{"compound": "In3AlN4", "space_group": "No. 221", "method": "HSE06", "remark": "without LO-TO splitting", "highest-frequency Γ mode without LO–TO splitting [cm^-1]": 575}
{"compound": "AlNi2Si2", "space_group": "No. 164", "method": "r2SCAN", "heat of formation [eV atom⁻¹]": -0.42}
{"compound": "Al3Ni5", "space_group": "No. 65", "system": "+3% (010) biaxial strain", "method": "OFR2", "mean atomic volume [Å³/atom]": 11.5}
{"compound": "PdPt4MgSb", "space_group": "No. 123", "method": "PBEsol", "heat of formation [eV atom⁻¹]": -0.47}
{"compound": "InRbS2", "space_group": "No. 119", "method": "PBEsol", "heat of formation [eV atom⁻¹]": -0.92}
{"compound": "Al2GaN3", "space_group": "No. 9", "method": "r2SCAN", "minimum optical phonon frequency ω_min at the Γ point (imaginary modes negative) [cm^-1]": 175.5, "average high-frequency dielectric constant": 4.610, "long-wavelength index of refraction (isotropic average)": 2.147, "measured": "Al2GaN3 (alloy, P63mc): refractive index 2.211 (film, along c, prism coupling at 632.8 nm)"}
{"compound": "Zn2Au4HfMg", "space_group": "No. 123", "method": "HSE06", "DOS near EF (about ±0.2 eV) [states/eV per atom]": 0.301}
{"compound": "rock-salt TaC", "space_group": "Fm-3m", "system": "+0.75% shear strain between [001] and [110]", "method": "HSE06", "DOS near EF (about ±0.2 eV) [states/eV per atom]": 0.257, "mean Fermi speed [10⁵ m/s]": 11.66, "strain energy per atom [meV/atom]": 0.397, "shear stress component [GPa]": 1.577}
{"compound": "Al3GaN4", "space_group": "No. 215", "system": "+1.5% (001) biaxial strain", "method": "r2SCAN", "remark": "without LO-TO splitting", "highest-frequency Γ mode without LO–TO splitting [cm^-1]": 719}
{"compound": "Cu2NiSr", "space_group": "No. 160", "method": "HSE06", "calculated E_gap [eV]": 0.00}
{"compound": "Sn3Se4Te2", "space_group": "No. 156", "system": "at 1 gigapascals", "method": "r2SCAN+D3(BJ)", "length of lattice vector a [Å]": 3.903, "lattice parameter c [Å]": 18.71, "crystallographic density Dx [g cm⁻³]": 6.238, "⟨dNN⟩ [Å]": 2.770, "minimum first-shell coordination distance d_min of Sn [Å]": 2.729, "longest Sn bond length in the first coordination shell [Å]": 2.892}
{"compound": "Zn3CdO4", "space_group": "No. 115", "method": "LDA+U", "effective mass of electrons [mₑ]": 0.14}
{"compound": "Pb2Mg2Cs4As3P", "space_group": "No. 42", "system": "at the lattice parameters of Cs4Mg2Cd2As3P", "method": "PET-MAD-S 1.6 (machine-learned potential)", "remark": "without LO-TO splitting", "highest-frequency Γ mode without LO–TO splitting [cm^-1]": 249}
{"compound": "Sr2AuSb", "space_group": "Amm2", "method": "GAM", "remark": "doubtful: it relaxed to a cell whose proportions differ from the given one's by over 8%", "mean atomic volume [Å³/atom]": 35.0}
{"compound": "ZnAg2Br4", "space_group": "No. 82", "method": "r2SCAN", "minimum optical phonon frequency ω_min at the Γ point (imaginary modes negative) [cm^-1]": 22.07, "average high-frequency dielectric constant": 3.704, "long-wavelength index of refraction (isotropic average)": 1.925, "ne − no": -0.033}
{"compound": "CSi7", "space_group": "Amm2", "method": "PET-OMAD-S (machine-learned potential)", "Debye characteristic temperature from elastic data [K]": 622.2}
{"compound": "CrCdAlF6", "space_group": "P312", "system": "on the lattice of CrCdInF6", "method": "TASK", "net magnetic moment μ [μB per atom]": 0.33}
{"compound": "beta-PtO2", "method": "PBEsol", "minimum optical phonon frequency ω_min at the Γ point (imaginary modes negative) [cm^-1]": 178.4}
{"compound": "Au2Mn", "space_group": "No. 71", "method": "PBEsol", "remark": "without LO-TO splitting", "highest-frequency Γ mode without LO–TO splitting [cm^-1]": 189}
{"compound": "PtCaO3", "space_group": "No. 63", "method": "evGW@r2SCAN", "calculated E_gap [eV]": 3.61}
{"compound": "Pb2O3", "space_group": "No. 14", "system": "under uniaxial strain of +3% in the [100] direction", "method": "PBEsol", "minimum optical phonon frequency ω_min at the Γ point (imaginary modes negative) [cm^-1]": 38.14}
{"compound": "Ta2SiP", "space_group": "P4mm", "system": "on the lattice of W2SiP", "method": "HSE06", "DOS near EF (about ±0.2 eV) [states/eV per atom]": 0.343, "mean Fermi speed [10⁵ m/s]": 5.416}
{"compound": "Ba2N2F", "space_group": "C2/c", "method": "OFR2", "remark": "doubtful: it includes the strain energy of another functional's geometry", "heat of formation [eV atom⁻¹]": -1.67}
{"compound": "Sn6AuNi5", "space_group": "No. 148", "system": "at 12 gigapascals", "method": "TM", "mean atomic volume [Å³/atom]": 16.2}